First-principles data

fluorite-type platinum dialuminide in Fm-3m / r2SCAN / phonon-limited resistivity at 300 K along the most conductive direction (r2SCAN) 6.92 uOhm cm / ρ_max/ρ_min over crystal directions in r2SCAN 1.00 / phonon-limited resistivity at 77 K from the Ziman formula (r2SCAN) 1.00 uOhm cm / phonon-limited TCR at 300 K 0.379 % per K / Drude mean free time of electrons at 300 K from the r2SCAN functional 10.6 fs / r2SCAN plasma frequency 8.17 eV
ZnLiGe in P-6m2 / r2SCAN / phonon-limited resistivity at 300 K along the most conductive direction (r2SCAN) 13.93 uOhm cm / ρ_max/ρ_min over crystal directions in r2SCAN 3.75 / phonon-limited resistivity at 77 K from the Ziman formula (r2SCAN) 2.82 uOhm cm / r2SCAN phonon-limited TCR at 300 K 0.367 % per K / Drude mean free time of electrons at 300 K from the r2SCAN functional 16.1 fs / r2SCAN plasma frequency 4.06 eV
Pt2PdZr in Cmcm / r2SCAN / phonon-limited resistivity at 300 K along the most conductive direction (r2SCAN) 12.84 uOhm cm / ρ_max/ρ_min over crystal directions in r2SCAN 1.43 / phonon-limited resistivity at 77 K from the Ziman formula (r2SCAN) 2.58 uOhm cm / r2SCAN phonon-limited TCR at 300 K 0.357 % per K / Drude mean free time of electrons at 300 K from the r2SCAN functional 48.3 fs / r2SCAN plasma frequency 2.54 eV
Zn2CuNi2La in Cmmm / r2SCAN / phonon-limited resistivity at 300 K along the most conductive direction (r2SCAN) 12.61 uOhm cm / ρ_max/ρ_min over crystal directions in r2SCAN 1.78 / phonon-limited resistivity at 77 K from the Ziman formula (r2SCAN) 3.20 uOhm cm / r2SCAN phonon-limited TCR at 300 K 0.352 % per K / Drude mean free time of electrons at 300 K from the r2SCAN functional 12.6 fs / r2SCAN plasma frequency 4.67 eV
AlAgMg in Cmcm / r2SCAN / phonon-limited resistivity at 300 K along the most conductive direction (r2SCAN) 13.79 uOhm cm / ρ_max/ρ_min over crystal directions in r2SCAN 1.18 / phonon-limited resistivity at 77 K from the Ziman formula (r2SCAN) 2.27 uOhm cm / phonon-limited TCR at 300 K 0.369 % per K / Drude mean free time of electrons at 300 K from the r2SCAN functional 15.8 fs / r2SCAN plasma frequency 4.56 eV
Be2Ni3Si2 in R3m / r2SCAN / phonon-limited resistivity at 300 K along the most conductive direction (r2SCAN) 7.49 uOhm cm / ρ_max/ρ_min over crystal directions in r2SCAN 1.53 / phonon-limited resistivity at 77 K from the Ziman formula (r2SCAN) 0.70 uOhm cm / phonon-limited TCR at 300 K 0.423 % per K / Drude mean free time of electrons at 300 K from the r2SCAN functional 16.9 fs / r2SCAN plasma frequency 5.84 eV
NiTbGeH2 in P6_3/mmc / r2SCAN / phonon-limited resistivity at 300 K along the most conductive direction (r2SCAN) 10.27 uOhm cm / ρ_max/ρ_min over crystal directions in r2SCAN 1.75 / phonon-limited resistivity at 77 K from the Ziman formula (r2SCAN) 2.13 uOhm cm / phonon-limited TCR at 300 K 0.408 % per K / Drude mean free time of electrons at 300 K from the r2SCAN functional 15.8 fs / r2SCAN plasma frequency 4.64 eV
Ti4C3O in Pm-3m / r2SCAN / phonon-limited resistivity at 300 K along the most conductive direction (r2SCAN) 19.89 uOhm cm / ρ_max/ρ_min over crystal directions in r2SCAN 1.00 / phonon-limited electrical resistivity at 77 K from the Ziman formula 1.32 uOhm cm / r2SCAN phonon-limited TCR at 300 K 0.467 % per K / Drude mean free time of electrons at 300 K from the r2SCAN functional 9.1 fs / r2SCAN plasma frequency 5.21 eV
WTaNa2O6 in R32 / r2SCAN / phonon-limited resistivity at 300 K along the most conductive direction (r2SCAN) 19.82 uOhm cm / ρ_max/ρ_min over crystal directions in r2SCAN 2.65 / phonon-limited resistivity at 77 K from the Ziman formula (r2SCAN) 1.72 uOhm cm / r2SCAN phonon-limited TCR at 300 K 0.484 % per K / Drude mean free time of electrons at 300 K from the r2SCAN functional 18.7 fs / r2SCAN plasma frequency 3.24 eV
ReTa4C4 in I4/m / r2SCAN / phonon-limited resistivity at 300 K along the most conductive direction (r2SCAN) 44.15 uOhm cm / ρ_max/ρ_min over crystal directions in r2SCAN 1.03 / phonon-limited resistivity at 77 K from the Ziman formula (r2SCAN) 7.78 uOhm cm / r2SCAN phonon-limited TCR at 300 K 0.386 % per K / Drude mean free time of electrons at 300 K from the r2SCAN functional 5.6 fs / r2SCAN plasma frequency 4.44 eV
GaLu3Se2 in I4/mmm / r2SCAN / phonon-limited resistivity at 300 K along the most conductive direction (r2SCAN) 27.59 uOhm cm / ρ_max/ρ_min over crystal directions in r2SCAN 1.93 / phonon-limited resistivity at 77 K from the Ziman formula (r2SCAN) 6.21 uOhm cm / r2SCAN phonon-limited TCR at 300 K 0.351 % per K / Drude mean free time of electrons at 300 K from the r2SCAN functional 12.8 fs / r2SCAN plasma frequency 3.41 eV
Rh2LiAs in Fm-3m / r2SCAN / phonon-limited resistivity at 300 K along the most conductive direction (r2SCAN) 16.83 uOhm cm / ρ_max/ρ_min over crystal directions in r2SCAN 1.00 / phonon-limited resistivity at 77 K from the Ziman formula (r2SCAN) 2.73 uOhm cm / r2SCAN phonon-limited TCR at 300 K 0.361 % per K / Drude mean free time of electrons at 300 K from the r2SCAN functional 18.2 fs / r2SCAN plasma frequency 4.00 eV
Au4Cu9Sr in I4/mcm / r2SCAN / phonon-limited resistivity at 300 K along the most conductive direction (r2SCAN) 9.10 uOhm cm
MoV3N4 in P-6m2 / r2SCAN / phonon-limited resistivity at 300 K along the most conductive direction (r2SCAN) 8.74 uOhm cm / ρ_max/ρ_min over crystal directions in r2SCAN 1.37 / phonon-limited electrical resistivity at 77 K from the Ziman formula 0.28 uOhm cm / r2SCAN phonon-limited TCR at 300 K 0.518 % per K / Drude mean free time of electrons at 300 K from the r2SCAN functional 37.1 fs / r2SCAN plasma frequency 3.51 eV
Pd6Ca2C in Fm-3m / r2SCAN / phonon-limited resistivity at 300 K along the most conductive direction (r2SCAN) 31.17 uOhm cm / ρ_max/ρ_min over crystal directions in r2SCAN 1.00 / phonon-limited resistivity at 77 K from the Ziman formula (r2SCAN) 5.17 uOhm cm / r2SCAN phonon-limited TCR at 300 K 0.384 % per K / Drude mean free time of electrons at 300 K from the r2SCAN functional 56.7 fs / r2SCAN plasma frequency 1.66 eV
Hf6InN4 in R-3m / r2SCAN / phonon-limited resistivity at 300 K along the most conductive direction (r2SCAN) 38.18 uOhm cm / ρ_max/ρ_min over crystal directions in r2SCAN 1.57 / phonon-limited resistivity at 77 K from the Ziman formula (r2SCAN) 6.09 uOhm cm / r2SCAN phonon-limited TCR at 300 K 0.397 % per K / Drude mean free time of electrons at 300 K from the r2SCAN functional 11.7 fs / r2SCAN plasma frequency 3.10 eV
Zr9Mg3C2N10 in P-3m1 / r2SCAN / phonon-limited resistivity at 300 K along the most conductive direction (r2SCAN) 18.26 uOhm cm / ρ_max/ρ_min over crystal directions in r2SCAN 1.17 / phonon-limited resistivity at 77 K from the Ziman formula (r2SCAN) 1.23 uOhm cm / r2SCAN phonon-limited TCR at 300 K 0.483 % per K / Drude mean free time of electrons at 300 K from the r2SCAN functional 11.2 fs / r2SCAN plasma frequency 4.76 eV
Tc5Si3 in I4/mcm / r2SCAN / phonon-limited resistivity at 300 K along the most conductive direction (r2SCAN) 96.02 uOhm cm / ρ_max/ρ_min over crystal directions in r2SCAN 2.06 / phonon-limited resistivity at 77 K from the Ziman formula (r2SCAN) 23.92 uOhm cm / r2SCAN phonon-limited TCR at 300 K 0.362 % per K / Drude mean free time of electrons at 300 K from the r2SCAN functional 3.9 fs / r2SCAN plasma frequency 2.95 eV
Zr3LiN4 in I4/mmm / r2SCAN / phonon-limited resistivity at 300 K along the most conductive direction (r2SCAN) 19.99 uOhm cm / ρ_max/ρ_min over crystal directions in r2SCAN 1.66 / phonon-limited resistivity at 77 K from the Ziman formula (r2SCAN) 1.55 uOhm cm / phonon-limited TCR at 300 K 0.470 % per K / Drude mean free time of electrons at 300 K from the r2SCAN functional 9.7 fs / r2SCAN plasma frequency 4.67 eV
cubic zirconium nitride / r2SCAN / phonon-limited resistivity at 300 K along the most conductive direction (r2SCAN) 14.45 uOhm cm / ρ_max/ρ_min over crystal directions in r2SCAN 1.00 / phonon-limited electrical resistivity at 77 K from the Ziman formula 1.39 uOhm cm / r2SCAN phonon-limited TCR at 300 K 0.421 % per K / Drude mean free time of electrons at 300 K from the r2SCAN functional 4.3 fs / r2SCAN plasma frequency 8.90 eV [experiment: ZrN (Fm-3m): plasma energy 7.35 eV (film, 295 K, Drude-Lorentz fit to published optical spectra)]
Au2Ag8CaK in Pmmm / r2SCAN / phonon-limited resistivity at 300 K along the most conductive direction (r2SCAN) 5.46 uOhm cm / ρ_max/ρ_min over crystal directions in r2SCAN 2.68 / phonon-limited resistivity at 77 K from the Ziman formula (r2SCAN) 2.07 uOhm cm / r2SCAN phonon-limited TCR at 300 K 0.341 % per K / Drude mean free time of electrons at 300 K from the r2SCAN functional 15.2 fs / r2SCAN plasma frequency 5.89 eV
CdPt2CaSr in Pnma / r2SCAN / phonon-limited resistivity at 300 K along the most conductive direction (r2SCAN) 32.14 uOhm cm / ρ_max/ρ_min over crystal directions in r2SCAN 1.35 / phonon-limited resistivity at 77 K from the Ziman formula (r2SCAN) 8.18 uOhm cm / r2SCAN phonon-limited TCR at 300 K 0.340 % per K / Drude mean free time of electrons at 300 K from the r2SCAN functional 9.8 fs / r2SCAN plasma frequency 3.71 eV
α-Rh2As / r2SCAN / phonon-limited resistivity at 300 K along the most conductive direction (r2SCAN) 4.54 uOhm cm / ρ_max/ρ_min over crystal directions in r2SCAN 1.00 / phonon-limited resistivity at 77 K from the Ziman formula (r2SCAN) 0.69 uOhm cm / r2SCAN phonon-limited TCR at 300 K 0.364 % per K / Drude mean free time of electrons at 300 K from the r2SCAN functional 27.1 fs / r2SCAN plasma frequency 6.31 eV
Ti3NbN4 in P63/mmc / r2SCAN / phonon-limited resistivity at 300 K along the most conductive direction (r2SCAN) 47.28 uOhm cm / ρ_max/ρ_min over crystal directions in r2SCAN 1.15 / phonon-limited resistivity at 77 K from the Ziman formula (r2SCAN) 3.99 uOhm cm / r2SCAN phonon-limited TCR at 300 K 0.433 % per K / Drude mean free time of electrons at 300 K from the r2SCAN functional 5.1 fs / r2SCAN plasma frequency 4.30 eV